Calculated properties

Crystal, Symmetry, Case, Method, Remark, Result, expt.
Hg3 Mg2 Se3 Te3 Zn1, Cm, -, PET-MAD-S 1.6 (machine-learned potential), without LO-TO splitting, highest-frequency Γ mode without LO–TO splitting 249 cm⁻¹, -
ordered AlP0.25As0.75, Pm, -, PBEsol+D3, -, hole eff. mass (directional harmonic avg.) 0.324 m_e, -
bcc V, -, -, r2SCAN meta-GGA, -, length of lattice vector a 2.986 Å; density 6.353 g/cm³; ⟨d_NN⟩ 2.586 Å; average nearest-neighbor distance around V (CN = 8) 2.586 Å, "a = 3.024 Å (298 K, X-ray diffraction), density 6.1 g/cm³ (bcc)"
Sn1 Ti1, P6_3/mmc, -, PET-OMAD-S (machine-learned potential), -, lowest optical phonon frequency at Γ (imaginary shown as negative) 127.7 cm⁻¹, -
Bi1 Ga1 S3, P2_1/m, -, r2SCAN meta-GGA, -, computed band gap E_g 1.6 eV, -
Cl6 Pd1 S2, P-1, pressure: 2 GPa, HSE12, -, computed band gap E_g 3.4 eV, -
wolframite InTaO4, P2/c, +6.75% shear strain between [100] and [010], DFT (PBEsol), without LO-TO splitting, highest-frequency Γ mode without LO–TO splitting 810 cm⁻¹, "unstrained InTaO4 (P2/c): highest zone-centre phonon 829 cm⁻¹ (powder, Raman scattering)"
orthorhombic ZnGeN2, -, +1% uniaxial deformation along [100], PET-MAD-S 1.6 (machine-learned potential), -, strain energy per atom 0.959 meV per atom; σ_uniaxial (tensile > 0) 2.726 GPa, -
ordered In0.25Al0.75Sb, R3m, -, PET-MAD-S 1.6+D3(BJ) (machine-learned potential), -, "mean phonon thermal conductivity κ_ph at a temperature of 300 K 14.61 W/(m·K); in-plane (⊥ c) lattice thermal conductivity at room temperature 17.73 W/(m·K); κ_L,c(300 K) 8.377 W/(m·K); Tr(κ_L)/3 at room temperature with zero isotopic mass variance 14.79 W/(m·K)", -
Zr4CoAg, P4/mmm, -, r2SCAN meta-GGA, -, electronic DOS in a window of about ±0.2 eV centered on the Fermi energy 0.536 states/eV per atom; spin polarization around the Fermi energy -13.44 %; maximum site-projected spin moment 1.509 Bohr magnetons, -
Nb5Zn, P-62m, -, PET-OMAD-S (machine-learned potential), without LO-TO splitting, highest-frequency Γ mode without LO–TO splitting 210 cm⁻¹, -
B19 VPt, Pmma, "ε = +1.6% along [010], all other strain components zero", MEAM (force field), without LO-TO splitting, highest-frequency Γ mode without LO–TO splitting 393 cm⁻¹, -